First-principles data

| Compound | Symmetry | Case | Theory | Remark | VBM depth below vacuum [eV] | lab value |
|---|---|---|---|---|---|---|
| Mg$_2$ZnO$_3$ | P$\bar{3}$m1 | (11$\bar{2}$0) surface plane, d$_{slab}$ = 9.0 Å | PBE+U | - | 4.9 | - |
| Ge$_2$BiSb$_3$Te$_8$ | Pm | 2D sheet, layer count 1 | HSE06@PBE | doubtful | 5.3 | - |
| LiH | Fm$\bar{3}$m | (001) surface plane, d$_{slab}$ = 16.1 Å | PBEsol+D3(BJ) | - | 3.9 | - |
| KBiO$_3$ | R$\bar{3}$c | (11$\bar{2}$0) surface plane, d$_{slab}$ = 6.0 Å | SCAN | - | 6.0 | - |
| Ga3NAs2 | P3m1 | (11-20) surface, 5.6 Å film | DFT-PBE | - | 4.9 | - |
| ferroelectric LiTaO$_3$ | - | (11$\bar{2}$0) surface plane, d$_{slab}$ = 7.7 Å | DFT-PBE | - | 7.0 | - |
| KLaTi$_2$O$_6$ | I$\bar{4}$2m | (100) surface plane, d$_{slab}$ = 10.9 Å | HSE03 | - | 7.0 | - |
| TiPI | P3m1 | 2D sheet, layer count 1 | PBE+D3(BJ) | doubtful | 4.6 | - |
| CdHgS2 | Pca21 | (100) surface, 10.8 Å film | DFT-PBE | - | 5.8 | - |
| ordered Hf$_{0.5}$Zr$_{0.5}$S$_2$ | C2/m | 2D sheet, number of layers: 2 | HSE06@PBE | - | 6.9 | - |
| HfZrO4 | P21/c | (010) surface, 4.8 Å film | DFT (LDA) | - | 7.7 | - |
| AgP$_2$VSe$_6$ | C2 | 2D sheet, number of layers: 2 | rev-vdW-DF2 | doubtful: the cells may differ in a second way, such as a distortion that only some of them made, so their differences needn't come from the stated change | 5.2 | - |
| Al$_2$O$_3$ | Pnnm | (010) surface plane, d$_{slab}$ = 19.4 Å | PBE+D3(BJ) | - | 7.4 | - |
| 3C-GaP | - | (110) surface plane, d$_{slab}$ = 5.8 Å | DFT-r2SCAN | - | 5.6 | ionisation energy = 6.01 eV ((110) face) |
| ordered Sr$_{0.25}$Ca$_{0.75}$O | C2/m | (010) surface plane, d$_{slab}$ = 8.6 Å | DFT-PBEsol | - | 3.4 | - |
| BN | P$\bar{6}$m2 | 2D sheet, number of layers: 3 | DFT-PBE | - | 5.8 | - |
| CdSe | - | (10$\bar{1}$0)-oriented film, about 11 Å thick, with sulfur in place of the outermost selenium | BLYP | - | 5.6 | - |
| Li$_3$PS$_2$Se$_2$ | P$\bar{4}$2$_1$m | (100) surface plane, d$_{slab}$ = 15.4 Å | DFT (LDA) | - | 5.9 | - |
| TiO$_2$ | - | (100)-oriented film, about 12 Å thick, with selenium in place of the outermost oxygen | DFT-PBEsol | - | 6.5 | - |
| LaYO$_3$ | P3m1 | (11$\bar{2}$0) surface plane, d$_{slab}$ = 7.6 Å | DFT-PBEsol | - | 4.2 | - |
| TlAlPAs | Pm | (010) surface plane, d$_{slab}$ = 10.4 Å | DFT-PBE | - | 5.2 | - |
| B$_4$N$_3$P | R$\bar{3}$m | 2D sheet, number of layers: 2 | r2SCAN+D3(BJ) | - | 6.2 | - |
| PbCdSTe | R3m | (11-20) surface, 8.5 Å film | DFT-PBEsol | - | 5.3 | - |
| ordered InSe$_{0.75}$S$_{0.25}$ | C2/m | 2D sheet, layer count 1 | DFT-r2SCAN | doubtful | 6.4 | - |